Simulation summary

Q: What does PBEsol give for MnP-type CrP?
A: The average volume per atom is 11.8 A^3/atom.
As measured, CrP (Pnma) has a volume of 12.47 Å³/atom (diffraction).

Q: What does r²SCAN+D3(BJ) give for Sc2InAlN4 (Cm)?
A: The mean clamped-ion dielectric constant is 7.776.

Task: estimate the PBEsol result for Ba2TiNbO6 (P4/mmm) (at 7.5 GPa).
Answer: average volume per atom 12.6 A^3/atom

Q: What does PBE give for NiSb2O4 (P42/mbc) (remark: not the ground state)?
A: The magnetic moment is 0.29 Bohr magnetons per atom.

Q: What does LDA give for NbGe2 (I4/mmm)?
A: The ρ is 8.409 g/cc, the nearest-neighbor distance averaged over all atoms is 2.736 Å, the cell parameter a is 3.342 Å, the lattice parameter c is 8.419 Å and the average nearest-neighbor distance at the 10-coordinate Ge site is 2.763 Å.
As measured, NbGe2 (CrSi2 type, P6222) has a density of 8.2 g/cm³ (x-ray density).

Q: What does PBE give for YAlO3 (R-3c)?
A: The average volume per atom is 10.4 A^3/atom.
Measurements on YAlO3 (P63/mmc) find a volume of 12.34 Å³/atom (diffraction).

Task: estimate the optB88-vdW result for rock-salt KCl (at 4 GPa) (remark: without LO-TO splitting).
Answer: highest Γ-point phonon frequency 200 cm^-1
As measured, KCl (Fm-3m) at ambient pressure has a highest zone-centre phonon of 145.4 cm⁻¹.

Q: What does PBE give for Au2HgSnSe4 (I-42m)?
A: The computed bandgap is 0.00 eV.

Q: What does PBE give for CsLaZr2O6 (Amm2)?
A: The hole effective mass mh* harmonically averaged over directions is 1.443 m0.

Task: estimate the PBE result for NaLiFe2P2 (P4mm).
Answer: density of states within about 0.2 eV of the Fermi energy 0.444 states/eV per atom

Task: estimate the PET-OMat-S (machine-learned potential) result for AuCrS2 (R-3m).
Answer: average volume per atom 19.4 A^3/atom
Measurements on AuCrS2 (R3m) find a volume of 18.78 Å³/atom (diffraction).

Task: estimate the SevenNet-l3i5 (machine-learned potential) result for CaBaZr2O6 (P4mm) (remark: without LO-TO splitting).
Answer: highest Γ-point phonon frequency 747 cm^-1

Task: estimate the revPBE result for LaMn2Ni3 (P6/mmm).
Answer: magnetic moment 1.28 Bohr magnetons per atom

Q: What does PBE+D3 give for CdZn4Se5 (I-4m2) (-2% biaxial strain in the (100) plane)?
A: The hole effective mass mh* harmonically averaged over directions is 0.228 m0, the strain-induced change in total energy is 6.587 meV atom⁻¹ and the ⟨σ∥⟩ (tension positive) is -2.182 GPa.

Task: estimate the PBEsol result for 15R-SiC (R3m).
Answer: hole effective mass mh* harmonically averaged over directions 0.619 m0
In experiments on SiC (4H, P63mc), the hole mass is 1 m_e (300 K).

Task: estimate the r²SCAN+rVV10 result for WMoSe2Te2 (P3m1) (-1% biaxial strain in the (0001) plane).
Answer: hole effective mass mh* harmonically averaged over directions 1.052 m0

Q: What does PBEsol give for AgAu2N (P4/mmm)?
A: The average volume per atom is 19.1 A^3/atom.

Task: estimate the MACE-MPA-0+D3(BJ) (machine-learned potential) result for Mg5ZnO6 (P31m).
Answer: average volume per atom 11.9 A^3/atom

Task: estimate the LDA result for Pt4SSe4Te3 (Pm) (remark: doubtful: it includes the strain energy of another functional's geometry).
Answer: formation energy per atom -0.35 eV/atom

Q: What does rev-vdW-DF2 give for PtSnV2Se8 (P3m1)?
A: The cell parameter a is 3.647 Å, the lattice parameter c is 23.00 Å, the ρ is 6.564 g/cc, the nearest-neighbor distance averaged over all atoms is 2.572 Å, the minimum first-shell distance around Se is 2.506 Å and the longest Se–neighbour distance in the first coordination sphere is 2.693 Å.

Q: What does HSEsol give for CdZnTe2 (P3m1)?
A: The computed lowest direct band-gap energy E_dir is 1.528 eV.

Task: estimate the LDA result for trigonal Se (P3121).
Answer: ΔE relative to P3221 0.00 meV atom⁻¹

Task: estimate the PET-MAD-S 1.6 (machine-learned potential) result for Ti5W3C4 (R3m).
Answer: average volume per atom 12.7 A^3/atom

Q: What does LAK give for Mo4Re (C2/m) (+1% biaxial strain in the (001) plane, other dimensions held)?
A: The density of states within about 0.2 eV of the Fermi energy is 0.719 states/eV per atom.